DFT results

As measured, CuInS2 (chalcopyrite, I-42d) has a band gap of 1.53 eV (single crystal, 300 K, spectroscopic ellipsometry). As measured, CuInS2 (roquesite, I-42d) has a hole mass of 1.3 m_e (Hall effect). HISS gives CuAu-type CuInS2 a theoretical minimum direct band gap of 1.820 eV and a hole effective mass (harmonic mean over directions) of 0.417 mₑ.
HISS gives BaSrTa2N2Se4 (I4mm) a theoretical minimum direct band gap of 1.031 eV.
r2SCAN+SOC predicts that Mg2AgGaTe4 (magnesium silver gallium telluride) (I-42m, No. 121) (+1.5% uniaxial strain along [001]) has a theoretical minimum direct band gap of 1.529 eV.
In the lab, Al2O3 (R-3c) shows a band gap of 9.6 eV (XPS valence edge plus core-level electron energy loss onset). HSE06 predicts that Al2O3 (R3m) has a theoretical minimum direct band gap of 6.059 eV.
TPSSh predicts that InGaBi2O8 (P-1) has a theoretical minimum direct band gap of 0.580 eV.
r²SCAN predicts that CsLaSe2 (cesium lanthanum selenide) (R-3m, No. 166) has a theoretical minimum direct band gap of 2.833 eV.
M06-HF predicts that CsLiCd3O4 (cesium lithium cadmium oxide) (Cm, No. 8) has a theoretical minimum direct band gap of 9.113 eV.
HSE06+D3 predicts that TeP2O6F2 (P-3) (+0.5% biaxial strain in the (0001) plane) has a theoretical minimum direct band gap of 5.093 eV, an E_strain of -0.015 meV per atom and a mean in-plane stress (negative in compression) of 0.260 GPa.
GW (G0W0@r2SCAN) predicts that Cd2HgZnS4 (cadmium mercury zinc sulfide) (R3m, No. 160) has a theoretical minimum direct band gap of 1.489 eV.
r2SCAN0 predicts that GaAl3B2P6 (P3m1, No. 156) (on the lattice of GaAl3B2As6) has a theoretical minimum direct band gap of 2.296 eV.
PBEsol predicts that PbZn3Hg2S5Se (Cm, No. 8) has a theoretical minimum direct band gap of 0.793 eV.
GW (G0W0@r2SCAN) predicts that In2AlN3 (indium aluminum nitride) (I-4m2, No. 119) (-0.75% biaxial strain in the (001) plane) has a theoretical minimum direct band gap of 1.422 eV.